Simulation summary

DFT (PBE) run on zinc-blende cadmium(II) sulfide, at 2 GPa finished: volume = 25 Å³ per atom [experimental value: CdS (F-43m) at ambient pressure: volume = 24.81 Å³/atom (diffraction)]
MEAM (force field) run on fcc iridium (space group Fm-3m), +3.6% uniaxial strain along [001] finished: energy relative to the unstrained cell = 24.94 meV/atom, uniaxial stress, positive in tension = 15.77 GPa
DFT (PBEsol) run on TiCoAg2 (space group P4mm) finished: density of states within about 0.2 eV of the Fermi level = 0.647 states/eV per atom, mean Fermi velocity = 3.383 10⁵ m/s, shear modulus (Hill average) = 38.04 GPa, Young's modulus (Hill average) = 104.4 GPa, elastic constant C11 = 181.6 GPa, elastic constant C12 = 111.1 GPa
DFT (PBE) run on antifluorite sodium monoxide, -1% uniaxial strain along [001] finished: mean electron mass = 0.33 electron masses
PW91 run on yttrium hypocarbide (space group R-3m), at 6 GPa finished: volume = 21 Å³ per atom [experimental value: Y2C (R-3m) at ambient pressure: volume = 22.71 Å³/atom (diffraction)]
DFT-LDA run on wurtzite zinc(II) sulfide, +0.75% biaxial strain in the (0001) plane finished: energy relative to the unstrained cell = 1.117 meV/atom, mean in-plane stress, positive in tension = 1.256 GPa
AM05 run on caesium auride (space group Pm-3m) finished: Poisson's ratio (Hill average) = 0.224, longitudinal speed of sound in a polycrystal = 1.862 km/s, transverse speed of sound in a polycrystal = 1.110 km/s, elastic Debye temperature = 110.1 K [experimental value: Debye temperature = 72 K (CsCl type, from Moessbauer data, at 1 bar, Au-197 Moessbauer)]
r2SCAN meta-GGA run on AlB2-type titanium diboride (remark: doubtful: it includes the strain energy of another functional's geometry) finished: energy of formation = -1.1 eV per atom [experimental value: formation enthalpy = -293.3 kJ/mol]
DFT (PBEsol) run on AlB5N6 (space group P31m) finished: Vickers hardness (empirical estimate) = 41.70 GPa, longitudinal speed of sound in a polycrystal = 14.26 km/s, transverse speed of sound in a polycrystal = 8.900 km/s, elastic Debye temperature = 1560 K
DFT (PBEsol) run on B4 magnesium monoxide finished: density = 2.824 g/cm³, mean distance to the nearest neighbour = 1.975 Å, lattice constant a = 3.302 Å, lattice constant c = 5.019 Å, mean distance from the Mg site to its 4 nearest neighbours = 1.980 Å [experimental value: MgO (periclase, cubic, Fm-3m): density = 3.6 g/cm³]
MS2 run on rock-salt titanium(III) nitride finished: calculated band gap = 0.0 eV [experimental value: band gap = 0 eV (rock-salt (B1), a metal, no gap)]
r2SCAN meta-GGA run on B1 titanium(IV) carbide finished: volume = 10 Å³ per atom [experimental value: volume = 10.13 Å³/atom (diffraction)]
DFT (PBE) run on B2 IrAl (space group Pm-3m) (remark: doubtful) finished: density of states within about 0.2 eV of the Fermi level = 0.257 states/eV per atom
DFT (PBEsol) run on tetragonal platinous sulfide finished: elastic constant C33 = 329.0 GPa, elastic constant C44 = 28.27 GPa, Poisson's ratio (Hill average) = 0.395, longitudinal speed of sound in a polycrystal = 4.350 km/s, transverse speed of sound in a polycrystal = 1.809 km/s, elastic Debye temperature = 231.4 K
r2SCAN meta-GGA run on yttrium monoselenide (space group Fm-3m), on the lattice of YS finished: electron-phonon coupling constant λ = 0.609, electrons' mean free path at 300 K = 5.378 nm
DFT (PBEsol) run on MgAg (space group R-3m) finished: lattice constant a = 4.638 Å, lattice constant c = 5.688 Å, density = 6.215 g/cm³, mean distance to the nearest neighbour = 2.840 Å, mean distance from Mg to its 8 nearest neighbours = 2.841 Å [experimental value: MgAg (beta', Pm-3m): density = 6.033 g/cm³ (single crystal, 300 K)]